Simulation summary

Calculations on Ti3TaIn2C2 (P3m1, #156) with r2SCAN yield a cell volume per atom of 15 Å^3/atom.
Calculations on PbPr2Si2Se8 (Cc, #9) with r2SCAN yield a cell volume per atom of 28 Å^3/atom.
Calculations on Ca8Zn3CoSi8O28 (P-4, #81) with r2SCAN+U yield a cell volume per atom of 13 Å^3/atom.
Experiment gives Eu2IrGa3 (P63/mmc) a volume of 20.23 Å³/atom (293 K, diffraction). With r2SCAN, we obtain for Eu2IrGa3 (Cm, #8) a cell volume per atom of 22 Å^3/atom.
With HSE06, we obtain for MoMn2P12 (C2/c, #15) a cell volume per atom of 14 Å^3/atom.
Calculations on Cu8Ag (I4/mmm, #139) with r2SCAN yield a cell volume per atom of 12 Å^3/atom.
With r2SCAN, we obtain for Fe4Pt (I4/m, #87) a cell volume per atom of 13 Å^3/atom.
With r2SCAN, we obtain for Na3InZrSiO4(PO4)2 (Cc) a cell volume per atom of 14 Å^3/atom.